Simulation summary

Q: What does HSE give for Ba3In2As2P2 in Cm ((001)-plane biaxial strain: -1.5%)?
A: The distance from Ba to its farthest first-shell neighbor is 3.788 Å and the strain component in the direction normal to (001) is 0.235 %.

Task: estimate the r²SCAN result for ordered Nb2W2.5Mo0.5 in P4/mmm (-1.6% [100] uniaxial strain).
Answer: cell volume per atom 17 A^3/atom

As measured, AgSbS16F6 (C2/c) has a = 17.535, b = 7.846, c = 15.675 Å (single crystal, single-crystal X-ray diffraction, on the paper's own axes).
Task: estimate the r²SCAN+D3(BJ) result for AgSbS16F6 in C2/c.
Answer: a-axis lattice constant 17.30 Å, b 7.819 Å, c 15.53 Å, mass per unit volume 2.770 g cm⁻³, mean nearest-neighbour (NN) spacing 2.033 Å and lattice parameter β (conventional cell) 102.2 deg

Task: estimate the DFT-LDA result for ordered Ba0.25Ca0.75O3 in C2 (remark: doubtful: it includes the strain energy of another functional's geometry).
Answer: formation energy per atom -1.7 eV/atom

Task: estimate the GGA-PBEsol result for Ir3RuO8 in Immm.
Answer: cell volume per atom 10 A^3/atom

Task: estimate the MACE-MPA-0 (machine-learned potential) result for SrSnSe2 in Pmc21.
Answer: VRH shear modulus G 16.77 GPa, Hill-averaged Young's modulus 43.14 GPa, relative total energy (Cm phase taken as zero) -0.820 meV/atom, ν (Hill average) 0.286, longitudinal acoustic velocity (polycrystalline average) 3.345 km s⁻¹ and S-wave velocity of the polycrystalline material 1.831 km s⁻¹

Task: estimate the vdW-DF2 result for Mg2Zn3S2Se3 in Imm2 (+2% biaxial strain in the (010) plane).
Answer: hole effective mass mh* harmonically averaged over directions 0.419 mₑ

Q: What does GGA-PBEsol give for Sc2Se3 in Fddd (+3% uniaxial strain along [001])?
A: The hole effective mass mh* harmonically averaged over directions is 0.301 mₑ, the strain-induced change in total energy is 5.428 meV/atom and the σ (uniaxial, tension positive) is 2.567 GPa.

Q: What does r²SCAN give for MgMnRhPt in F-43m?
A: The formation energy per atom is -0.7 eV/atom.

Q: What does MACE-MPA-0 (machine-learned potential) give for MoCoSi4 in R-3m?
A: The VRH shear modulus G is 62.26 GPa, the Hill-averaged Young's modulus is 162.8 GPa, the C11 is 198.3 GPa, the C12 is 125.6 GPa, the C13 is 89.22 GPa and the C33 is 266.3 GPa.

Q: What does MACE-MPA-0+D3(BJ) (machine-learned potential) give for wurtzite CdTe in P63mc (-1.6% biaxial strain in the (10-10) plane)?
A: The strain-induced change in total energy is 2.681 meV/atom and the average in-plane normal stress (+ tensile, − compressive) is -0.752 GPa.

Task: estimate the DFT-LDA result for Hf2B3 in Cmcm (remark: doubtful: it includes the strain energy of another functional's geometry).
Answer: formation energy per atom -1.0 eV/atom

Task: estimate the SevenNet-l3i5+D3(BJ) (machine-learned potential) result for C4F6 in R-3m (+2% biaxial strain in the (0001) plane).
Answer: strain-induced change in total energy 0.805 meV/atom and average in-plane normal stress (+ tensile, − compressive) 0.467 GPa

Q: What does GGA-PBEsol give for SrHfTeO6 in P312?
A: The formation energy per atom is -2.5 eV/atom.

Task: estimate the PBEsol+D3 result for LiGaGeO4 in I-4.
Answer: calculated band gap 3.1 eV

Task: estimate the r²SCAN result for Ba3As2Sb in P-62m (-3.6% biaxial strain in the (10-10) plane).
Answer: strain-induced change in total energy 17.03 meV/atom and average in-plane normal stress (+ tensile, − compressive) -1.900 GPa

Task: estimate the r²SCAN result for BaRh2Sn in P63/mmc.
Answer: DOS within ~0.2 eV of EF 0.645 states/eV per atom and relative total energy (R-3m phase taken as zero) 4.61 meV/atom

Q: What does GGA-PBEsol give for HfAg in P4/nmm ([100], [001] shear strain component = +1.5%)?
A: The optical reflectance for 589 nm light is 56.42 %, the 589 nm refractive index is 3.823, the Im(ñ) at 589 nm is 3.440, the 193 nm refractive index is 1.800 and the Im(ñ) at 193 nm is 1.942.

Task: estimate the HSE03 result for ordered Al2Te0.5Se2.5 in C2.
Answer: calculated band gap 1.5 eV

Q: What does rigid-ion Morse (force field) give for LiAlSiGeO6 in P2 ((010)-plane biaxial strain: -0.5%)?
A: The cell volume per atom is 14 A^3/atom.

Task: estimate the r²SCAN result for PtV2Ge4 in R-3m.
Answer: cell volume per atom 17 A^3/atom

Task: estimate the DFT-LDA result for C13H11Br2N2Sb in Cm.
Answer: calculated band gap 1.9 eV

Q: What does HISS give for MnAu2Ag6 in P-1 (-1% [100] uniaxial strain)?
A: The net magnetization is 0.5 μ_B/atom.

Q: What does HSE12s give for HfTiTe4 in P2/c?
A: The DOS within ~0.4 eV of EF is 0.230 states/eV per atom.

Q: What does r²SCAN give for FeCr2SnO6 in R3?
A: The cell volume per atom is 11 A^3/atom.

Task: estimate the PET-OMat-S (machine-learned potential) result for Nb4ZrB6 in Cmmm.
Answer: cell volume per atom 11 A^3/atom

Task: estimate the GGA-PBEsol result for Mn2Li3Au3 in Pmmm (remark: not the ground state).
Answer: mass per unit volume 9.960 g cm⁻³, mean nearest-neighbour (NN) spacing 2.673 Å, a-axis lattice constant 3.277 Å, b 4.223 Å, c 8.693 Å and ⟨dNN⟩ (Li site, 12-fold coordination) 2.807 Å

Task: estimate the PET-OMat-S (machine-learned potential) result for FeCo3Ni3 in I4mm (remark: without LO-TO splitting).
Answer: top zone-centre optical mode 282 cm^-1

Task: estimate the v2-sregTM result for BiAsS in Pnma.
Answer: DOS within ~0.4 eV of EF 0.081 states/eV per atom

Task: estimate the r²SCAN result for Y4CoCuS2 in Amm2.
Answer: calculated band gap 0.0 eV

Task: estimate the GGA-PBEsol result for KLiCdSe2 in C2/m.
Answer: min. optical phonon freq. at Γ (imag. as negative) 34.19 cm^-1, mean high-frequency relative permittivity 4.911 and zero-frequency electronic refractive index (directional average) 2.216

Q: What does HSE give for YPdAu4 in F-43m?
A: The formation energy per atom is -0.5 eV/atom.